[r2SCAN+D3(BJ)] CuAu-ordered CuInS2 [P-4m2], Ti substituting for In, 1 in 8: computed largest energy gap near the Fermi level = 0.327 eV, computed HOMO-LUMO gap = 0.276 eV [expt.: undoped CuInS2 (chalcopyrite, I-42d): band gap = 1.53 eV]
[CAM-B3LYP] In6P3As2Sb [P1, triclinic], P_As^{×} defect (site 1 of 2), supercell of 36 atoms: computed largest energy gap near the Fermi level = 3.146 eV, computed HOMO-LUMO gap = 3.146 eV
[DFT-HSE06] Pb2SSe [Pmmm, orthorhombic], S_i^{×} defect, supercell of 24 atoms: computed largest energy gap near the Fermi level = 0.710 eV, computed HOMO-LUMO gap = 0.710 eV [expt.: undoped PbS0.5Se0.5 (alloy, Fm-3m): band gap = 0.33 eV (300 K)]
[DD-RSH-CAM] fergusonite YNbO4 [C2/c], Sc substituting for Nb, 1 in 4 (remark: doubtful): computed largest energy gap near the Fermi level = 3.853 eV [expt.: undoped YNbO4 (C2/c): optical gap = 4.3 eV (luminescence excitation spectrum)]
[DFT-HSE06] Pb5CdSe3Te3 [Pmm2, orthorhombic], Au_Pb defect (site 3 of 5), 1 out of 10: computed largest energy gap near the Fermi level = 0.600 eV, computed HOMO-LUMO gap = 0.000 eV
[HSE06+D3(BJ)] H6CdI2C2N2O2 [P-1], P substituting for C, 1 in 4: computed largest energy gap near the Fermi level = 2.143 eV, computed HOMO-LUMO gap = 2.143 eV, total magnetization of the cell = 1 Bohr magnetons, highest spin magnetic moment among all atomic sites = 0.246 Bohr magnetons
[DFT-HSE06] chalcopyrite zinc silicon arsenide, In_Zn defect, 1 out of 8: computed largest energy gap near the Fermi level = 1.714 eV, computed HOMO-LUMO gap = 0.000 eV [expt.: undoped ZnSiAs2 (chalcopyrite, I-42d): band gap = 1.7 eV (298 K)]
[DFT-HSE06] K2CdO2 [Pbcn], Cs substituting for K, 1 in 16: computed largest energy gap near the Fermi level = 2.687 eV, computed HOMO-LUMO gap = 2.687 eV
[HSE06+D3(BJ)] Sb6S2Se2Te5 [C2/m, monoclinic]: computed largest energy gap near the Fermi level = 0.365 eV, computed HOMO-LUMO gap = 0.365 eV
[DFT-HSE06] Li2AgTlCl6 [R3, rhombohedral]: computed largest energy gap near the Fermi level = 2.880 eV, computed HOMO-LUMO gap = 2.583 eV
[DFT-HSE06] β-zinc molybdate, Ru_Zn defect, 1 out of 4: computed largest energy gap near the Fermi level = 1.943 eV, computed HOMO-LUMO gap = 1.430 eV [expt.: ZnMoO4 (P2/c): optical gap = 3.17 eV (at an unstated temperature, by optical absorption, on a powder of microcrystals)]
[DD-RSH-CAM] MgCu2SiS4 [Pmn2_1, orthorhombic], Ag_Cu defect, 1 out of 8: computed largest energy gap near the Fermi level = 3.672 eV, computed HOMO-LUMO gap = 3.672 eV [expt.: undoped MgCu2SiS4 (orthorhombic, Pmn21): band gap = 3.2 eV]
[DFT-HSE06] Cs2CdPb [Cmcm], K substituting for Cs, 6.25% K: computed largest energy gap near the Fermi level = 0.521 eV, computed HOMO-LUMO gap = 0.521 eV
[DFT-PBEsol] ScGa2AlO6 [C2/c, monoclinic], F_O defect (next to 1 Al, 1 Ga and 2 Sc), doped with 4.17% fluorine: computed largest energy gap near the Fermi level = 2.905 eV, computed HOMO-LUMO gap = 0.000 eV
[DFT-r2SCAN] Tl2AlF5 [Cmcm, orthorhombic], Pb_Tl defect, 1 out of 8: computed largest energy gap near the Fermi level = 2.822 eV, computed HOMO-LUMO gap = 0.917 eV
[HSE03] Ge6S3SeTe2 [P1, triclinic], Se_Te^{×} defect (site 1 of 2), supercell of 24 atoms: computed largest energy gap near the Fermi level = 0.379 eV, computed HOMO-LUMO gap = 0.379 eV
[M08-SO] Rb2NbSeCl5 [I4mm, tetragonal]: computed largest energy gap near the Fermi level = 5.187 eV, computed HOMO-LUMO gap = 5.187 eV
[rev-vdW-DF2] LiGeSe2 [P-1, triclinic], Te_Se defect (site 3 of 6), 1 out of 24: computed largest energy gap near the Fermi level = 0.846 eV, computed HOMO-LUMO gap = 0.846 eV [expt.: undoped LiGeSe2 (P-1): band gap = 2.08 eV (UV-visible-NIR diffuse reflectance)]
[DFT-HSE06] stannite CCdTS [I-42m, tetragonal], Ti_Cd defect, 1 out of 4: computed largest energy gap near the Fermi level = 0.239 eV, computed HOMO-LUMO gap = 0.000 eV, total magnetization of the cell = 0.000 Bohr magnetons, highest spin magnetic moment among all atomic sites = 0.003 Bohr magnetons [expt.: undoped Cu2CdSnS4 (I-42m): band gap = 1.38 eV]
[DFT-PBEsol] In7AlP7As [Pm, monoclinic], As_P^{×} defect (site 2 of 7), supercell of 32 atoms: computed largest energy gap near the Fermi level = 0.552 eV, computed HOMO-LUMO gap = 0.552 eV
[DFT-HSE06] RbIO3 (rubidium iodate) [Pmn2_1, orthorhombic]: computed largest energy gap near the Fermi level = 4.115 eV, computed HOMO-LUMO gap = 4.115 eV [expt.: RbIO3 (R3m): band gap = 4.0 eV (powder)]
[sX-LDA] HfSiO4 (hafnium orthosilicate) [I4_1/amd, tetragonal], Na_Hf defect, doped with 16.7% sodium: computed largest energy gap near the Fermi level = 3.373 eV, computed HOMO-LUMO gap = 0.000 eV, total magnetization of the cell = 3 Bohr magnetons, highest spin magnetic moment among all atomic sites = 0.516 Bohr magnetons [expt.: undoped HfSiO4 (amorphous): band gap = 6.0 eV]
[TPSSh] cubic perovskite strontium metasilicate, Sn_Si defect, 1 out of 8: computed largest energy gap near the Fermi level = 3.729 eV, computed HOMO-LUMO gap = 3.729 eV
[PBE0] Mg2GeO4 [Fd-3m]: computed largest energy gap near the Fermi level = 5.989 eV, computed HOMO-LUMO gap = 5.989 eV [expt.: Mg2GeO4 (spinel, Fd-3m): optical gap = 5.1 eV (film, spectroscopic ellipsometry)]